| Compound | Symmetry | Case | Functional | Remark | Result | experimental value |
|---|---|---|---|---|---|---|
| Br1 Cl5 Fr2 Mn2 | #38 | uniaxial strain ε = +0.8% along [100] | MVS | not the ground state | largest atomic spin magnetic moment 4.546 Bohr magnetons | - |
| Cl2 Co1 F4 Sn1 | #2 | - | HSEsol | - | largest atomic spin magnetic moment 2.699 Bohr magnetons; ΔE_mix vs. R-3 CoSnF6 and R-3 CoSnCl6 44.08 meV atom⁻¹ | - |
| As1 Ba1 Fe1 O6 | #149 | using the BaRuAsO6 cell parameters | LDA (VWN) | - | largest atomic spin magnetic moment 2.225 Bohr magnetons | - |
| F6 Li2 Mo1 Na1 | #148 | uniaxial strain ε = -1.5% along [0001] | PBEsol | - | largest atomic spin magnetic moment 1.913 Bohr magnetons; strain energy per atom 0.599 meV atom⁻¹; stress along the uniaxial loading direction (positive for tension) -1.034 GPa | - |
| iron(IV) fluoride | #65 | - | MS0 | not the ground state | largest atomic spin magnetic moment 3.293 Bohr magnetons | - |
| K2FeGeTe4 | I-42m | +1% uniaxial strain along [001] | r2SCAN | - | largest atomic spin magnetic moment 3.521 Bohr magnetons; strain energy per atom 0.593 meV atom⁻¹; stress along the uniaxial loading direction (positive for tension) 0.567 GPa | - |
| Co3 Nb2 O8 | #2 | - | HSE06 | - | largest atomic spin magnetic moment 2.696 Bohr magnetons | - |
| Mg1 O3 V1 | #63 | +0.8% equibiaxial strain in (100) | HISS | - | largest atomic spin magnetic moment 0.785 Bohr magnetons; strain energy per atom 1.603 meV atom⁻¹; mean in-plane stress (negative in compression) 2.321 GPa | - |
| F6 Sr1 V1 | #166 | under biaxial strain of +2% in the (11-20) plane, other dimensions fixed | revTPSS | - | largest atomic spin magnetic moment 0.917 Bohr magnetons | - |
| Mo1 Se2 Te2 V1 | #187 | - | HSE06 | - | largest atomic spin magnetic moment 1.489 Bohr magnetons | - |
| Ni2 O6 Sb1 Sc1 | #146 | - | LDA | not the ground state | largest atomic spin magnetic moment 1.526 Bohr magnetons | ordered moment 1.87 μB (trigonal corundum-related Ni3TeO6 type, for Ni, 1.7 K, neutron powder diffraction) |
| Cu1 O2 Sn1 | #194 | - | HSE06 | - | largest atomic spin magnetic moment 0.823 Bohr magnetons | - |
| Ti3RhCo2 | P4/mmm | - | PBEsol+SOC | doubtful | largest atomic spin magnetic moment 0.397 Bohr magnetons | - |
| Li3 O4 Rh1 | #65 | under biaxial strain of +2% in the (010) plane, other dimensions fixed | r²SCAN+D3(BJ) | - | largest atomic spin magnetic moment 0.935 Bohr magnetons; strain energy per atom 5.090 meV atom⁻¹; mean in-plane stress (negative in compression) 4.496 GPa | - |
| wolframite-type nickel tungsten oxide | - | - | PBEsol0 | not the ground state | largest atomic spin magnetic moment 1.733 Bohr magnetons | ordered moment 2.25 μB (for Ni, by neutron diffraction, on a single crystal) |
| C2 Co1 N2 S1 Se1 | #8 | - | N12-SX | doubtful: the run may have ended in a false, metastable or unconverged electronic or spin state | largest atomic spin magnetic moment 0.853 Bohr magnetons | - |
| B2 Fe1 O6 Tl1 | #148 | using the InFeB2O6 cell parameters | PBEsol | - | largest atomic spin magnetic moment 3.924 Bohr magnetons | - |
| Cu1 Ni7 | #225 | using the Pd7Cu cell parameters | PBEsol+SOC | - | largest atomic spin magnetic moment 0.755 Bohr magnetons; magnitude of the largest atomic orbital magnetic moment 0.092 Bohr magnetons | - |
| Sr2YFeO6 | Fm-3m | - | LAK | not the ground state | largest atomic spin magnetic moment 2.748 Bohr magnetons | - |
| Br6 V1 Zr1 | #162 | P = 3 GPa | r²SCAN+D3(BJ)-ATM | - | largest atomic spin magnetic moment 2.463 Bohr magnetons | - |
| Bi1 F6 In1 V1 | #143 | - | N12-SX | - | largest atomic spin magnetic moment 2.682 Bohr magnetons | - |
| Cl1 S1 Tb1 | #129 | - | PBEsol+U | - | largest atomic spin magnetic moment 5.878 Bohr magnetons | - |
| Br2 H4 Ni1 O2 | #12 | - | PBEsol | - | largest atomic spin magnetic moment 1.471 Bohr magnetons | - |
| Er1 O4 W1 | #65 | - | PBEsol+SOC | - | largest atomic spin magnetic moment 2.498 Bohr magnetons; magnitude of the largest atomic orbital magnetic moment 3.011 Bohr magnetons | - |
| HfCrSi2C4 | P3m1 | on the lattice of HfTaSi2C4 | vdW-DF-cx | - | largest atomic spin magnetic moment 1.956 Bohr magnetons | - |
| Fe1 Mn1 O3 | #146 | - | HSE06 | - | largest atomic spin magnetic moment 4.268 Bohr magnetons | - |
| In2MnZnF6 | Fm-3m | -2% biaxial strain in the (110) plane | r2SCAN | - | largest atomic spin magnetic moment 4.393 Bohr magnetons; strain energy per atom 3.749 meV atom⁻¹; mean in-plane stress (negative in compression) -2.173 GPa | - |
| Br1 Dy1 S1 | #59 | - | r²SCAN-L | - | largest atomic spin magnetic moment 4.710 Bohr magnetons | - |
| Cr1 O3 Sb1 | #161 | - | PBEsol | - | largest atomic spin magnetic moment 2.362 Bohr magnetons | - |
| B2 cobalt monosilicide | - | -0.75% equibiaxial strain in (001) | rSCAN | - | largest atomic spin magnetic moment 0.957 Bohr magnetons | - |
| Cs1 S2 V1 | #15 | uniaxial strain ε = -3% along [010] | MS-PBEl | - | largest atomic spin magnetic moment 0.000 Bohr magnetons | - |
| dinickel orthosilicate spinel | - | +3% equibiaxial strain in (111) | vdW-DF | - | largest atomic spin magnetic moment 1.583 Bohr magnetons; strain energy per atom 15.43 meV atom⁻¹; mean in-plane stress (negative in compression) 8.624 GPa | Ni2SiO4 (Pnma): ordered moment 2.08 μB (for Ni, the larger of two sites' moments, at 2 K, by neutron diffraction, on a powder) |